Calculated properties

formula	symmetry	case	functional	cell volume per atom [Å3/atom]	measured
BaMgPt2In	F222, no. 22	-	DFT-LDA	22.2	-
Cu4As	I4/m, no. 87	-	PET-OMAD-S (machine-learned potential)	12.4	-
AlTe	R-3m, no. 166	-	r²SCAN+rVV10	31.4	-
γ-Si3N4	-	(111) in-plane biaxial strain of +3%	AM05	8.7	unstrained Si3N4 (P63/m): volume 10.39 Å³/atom (200 K, diffraction)
Cd2HgSTe2	Imm2	-	HSE	31.9	-
Cu2CdTiS2Se2	Fmm2, no. 42	-	PET-OMat-S+D3(BJ) (machine-learned potential)	21.2	-
Hf3TaAl2	P-3m1, no. 164	-	r²SCAN	19.0	-
MgSbTe2Br	C2/m	-	r²SCAN	32.3	-